First-principles data

At the DFT-HSE06 level, reidite (zirconium silicate) (+2.4% equibiaxial strain in (001)) shows a V/N of 10 A^3/atom. When unstrained ZrSiO4 (I41/a) is measured, the volume is 10.09 Å³/atom (diffraction).